compound & symmetry & system & experimental value & method & remark & result \\
\hline
Er5Pd2Cu2 & No. 139 & - & - & r2SCAN & - & formation energy -0.55 eV atom⁻¹ \\
LaYSe3 & No. 62 & - & - & r2SCAN+rVV10 & - & net spin moment 0.00 μB/atom \\
Zn(OH)F (zinc hydroxyfluoride) & No. 62 & - & volume 9.38 Å³/atom (diffraction) & r2SCAN+rVV10 & - & atomic volume 9.2 Å3/atom \\
Mg5O4(OH)F & No. 164 & - & - & r2SCAN+rVV10 & or more & electron effective mass in the heaviest direction 50 m_0; largest principal effective mass of holes 50 m_0 \\
MoSiO5 & No. 85 & - & - & r2SCAN+U+rVV10 & - & incompressibility 57 GPa \\
Ti2FeCo3GaGe & No. 160 & (0001) surface plane & - & r2SCAN & - & surface energy per unit area 2.40 J/m^2 \\
CoZr4(AsO4)6 & No. 2 & - & - & r2SCAN+U & - & calculated bandgap 3.83 eV \\
Ni5Sb4O15 & P21 & - & - & HSE06 & - & atomic volume 12.2 Å3/atom \\
ordered Mg0.2Cd0.8BeSe1.5S0.5 & No. 7 & (2 0 -1) surface plane & - & r2SCAN+rVV10 & - & surface energy per unit area 0.54 J/m^2 \\
LiHoTe2 & No. 166 & (0001) surface plane & - & r2SCAN & 4f levels left out & IE (semilocal DFT) 4.33 eV; E_vac − E_CBM (semilocal DFT) 2.98 eV \\
Cs2GeCl4 & No. 12 & (3 1 -1) surface plane & - & r2SCAN+rVV10 & - & surface energy per unit area 0.24 J/m^2 \\
TaN (tantalum mononitride) & No. 6 & - & - & r2SCAN, harmonic & - & lowest Γ-point optical phonon frequency (r2SCAN, negative if imaginary) 96 1/cm; r2SCAN maximum zone-center phonon frequency without the nonanalytic correction 733 1/cm; softest cell-doubling zone-boundary phonon in r2SCAN (imaginary frequencies given as negative) 52 1/cm; r2SCAN imaginary soft-mode frequency (most negative value, 0 if none) 0 1/cm; r²SCAN maximum phonon frequency ω_max 746 1/cm; r²SCAN mean phonon frequency 391 1/cm \\
Na2ZrSe2 & No. 164 & - & - & r2SCAN+rVV10 & - & net spin moment 0.00 μB/atom \\
Ni3RhSe8 & No. 148 & - & - & r2SCAN & - & formation energy -0.35 eV atom⁻¹ \\
AlSbO4 & Pna21 & gap: G0W0, wavelength: 589, thickness: 500 & - & G₀W₀@r2SCAN & - & calculated target G0W0 bandgap for the scissors-shifted spectrum 4.83 eV \\
EuBi11O11(SO3)6F & No. 1 & - & - & HSEsol & - & formation energy -1.39 eV atom⁻¹ \\
HfW8Al & No. 83 & - & - & r2SCAN & - & incompressibility 261 GPa \\
Sc2Fe3Co & No. 166 & - & - & r2SCAN & - & formation energy -0.25 eV atom⁻¹ \\
YPd4Cu6Au2 & No. 71 & (0 0 1) surface plane & - & RPBE & on the YPd2Au2 side of (001), C next to Pd, O to Au and Y & RPBE activation energy for CO2 dissociation from the gas phase 1.26 eV; RPBE dissociative adsorption energy of CO2 (adjacent fragments) 0.57 eV; DFT-RPBE transition state energy for dissociative chemisorption of CO2 1.26 eV \\
LiBaAl3N4 & No. 2 & (0 1 -1) surface plane & - & r2SCAN+rVV10 & - & surface energy per unit area 1.30 J/m^2 \\
Zr2TiSi & P42/n & (101) surface & - & r2SCAN & - & work function Φ 3.67 eV \\
Mo6TlB6 & No. 115 & - & - & r2SCAN & - & atomic volume 11.6 Å3/atom \\
CsCeZnS3 & No. 63 & - & - & r2SCAN & - & max. atomic moment 1.00 μB; magnetisation μ0M 0.00 T; FM stabilisation energy against the most favourable competing order -1 meV per magnetic atom \\
Pt8Ag14F & No. 10 & (0 0 1) surface plane & - & BEEF-vdW, on RPBE's structures & - & energy of adsorption Ead of oxygen at the BEEF-vdW level 2.30 eV; OOH adsorption energy (BEEF-vdW) 4.01 eV; ΔΔE_ads(O − OOH) from DFT with BEEF-vdW -1.71 eV \\